Calculated properties

Y3SnC (space group Pm-3m)
functional: LDA
remark: doubtful: it includes the strain energy of another functional's geometry
energy of formation: -0.75 eV/atom

MoSe2 (space group R-3m), keeping the SnSe2 lattice
functional: rev-vdW-DF2
density of states within about 0.2 eV of the Fermi level: 1.176 states/eV per atom
spin polarisation near the Fermi level: -1.39 %
largest spin moment on one atom: 0.379 μB

PdAl2 (space group Fm-3m), -1.5% biaxial strain in the (110) plane, other dimensions held
functional: HSE12s
calculated band gap: 0.00 eV

GeTeF6 (space group R-3), pressurized to 10 GPa
functional: HSE06
calculated smallest direct gap: 3.519 eV
hole mass (harmonic mean over directions): 0.527 m_e

Tl2ZnF4 (space group I4/mmm), (001) plane strained biaxially by -2%
functional: PBEsol
volume: 16.2 Å³/atom

In3Ga4P3Sb4 (space group R3m)
functional: r²SCAN
lattice constant a: 4.262 Å
lattice constant c: 73.73 Å
density: 5.168 g/cm³
mean distance to the nearest neighbour: 2.562 Å
shortest distance from Ga to its first shell of neighbours: 2.366 Å
longest distance from Ga to its first shell of neighbours: 2.661 Å

ordered Mg0.5Cd0.5Se0.5Te0.5 (space group R3m), +2% biaxial strain in (10-10), no Poisson relaxation
functional: HSE06
calculated smallest direct gap: 1.635 eV
energy relative to the unstrained cell: 6.775 meV/atom
mean in-plane stress, positive in tension: 1.806 GPa

NaNCO (space group Cm)
functional: DD-r2SCANH
calculated band gap: 8.76 eV

FeNi6Ge (space group P4/mmm), +1.6% axial strain along [001] at fixed cross-section
functional: PBEsol
energy relative to the unstrained cell: 2.437 meV/atom
uniaxial stress, positive in tension: 4.540 GPa

AuAgIn2 (space group P3m1), pressurized to 4 GPa
functional: PBEsol
remark: doubtful
mean Fermi velocity: 9.706 10⁵ m/s

ordered La2Ni3AuSi0.5Ge3.5 (space group I-42m), +2% biaxial strain in (001), no Poisson relaxation
functional: PBEsol
density of states within about 0.4 eV of the Fermi level: 0.586 states/eV per atom
energy relative to the unstrained cell: 10.86 meV/atom
mean in-plane stress, positive in tension: 4.816 GPa

B1 CdO
functional: vdW-DF2
density of states within about 0.4 eV of the Fermi level: 0.408 states/eV per atom
shear modulus (Hill average): 42.58 GPa
Young's modulus (Hill average): 113.4 GPa
Poisson's ratio (Hill average): 0.331
longitudinal speed of sound in a polycrystal: 4.798 km/s
transverse speed of sound in a polycrystal: 2.410 km/s

MgAg5Al4 (space group P4/mmm)
functional: r²SCAN
remark: doubtful: it relaxed to a cell whose proportions differ from the given one's by over 8%
volume: 16.5 Å³/atom

ordered Ga0.5Al0.5P0.5Sb0.5 (space group P3m1), [0001]–[11-20] shear strain: +2.25%
functional: r2SCAN+D3(BJ)
calculated band gap: 0.00 eV

BiO2 (space group C2/c), (100) plane strained biaxially by +1.5%
functional: HSE06
calculated smallest direct gap: 2.388 eV
energy relative to the unstrained cell: 1.304 meV/atom
mean in-plane stress, positive in tension: 1.732 GPa
observed: unstrained BiO2 (C2/c): band gap = 2.0 eV (powder)

Ni6AgAl2 (space group Fmmm)
functional: PET-OMat-S (machine-learned potential)
bulk modulus: 166 GPa

Cd8Pb (space group I4/mmm)
functional: HSE06
calculated band gap: 0.00 eV

InGa2 (space group I4/mmm)
functional: r²SCAN
remark: doubtful
density of states within about 0.2 eV of the Fermi level: 0.356 states/eV per atom
mean Fermi velocity: 12.77 10⁵ m/s

Fe3CoPdCu (space group P3m1)
functional: HSE06
density of states within about 0.2 eV of the Fermi level: 0.409 states/eV per atom
spin polarisation near the Fermi level: -46.16 %
largest spin moment on one atom: 3.215 μB

D019 MoCo3 (space group P63/mmc), uniaxial strain ∥ [1-100]: -1%
functional: HISS
net moment: 1.46 μB/atom

SnIrSSe3 (space group Pm)
functional: HSE06
density of states within about 0.2 eV of the Fermi level: 0.307 states/eV per atom

ordered Hg0.6Zn0.4S (space group I-4m2), keeping the Cd3Zn2S5 lattice
functional: r²SCAN
median energy of the optical transitions: 5.112 eV

ZnGa2GeO6 (space group P-6m2)
functional: AM05
calculated band gap: 0.00 eV

Ba4Zr4O11 (space group Amm2)
functional: HSE12
calculated band gap: 1.06 eV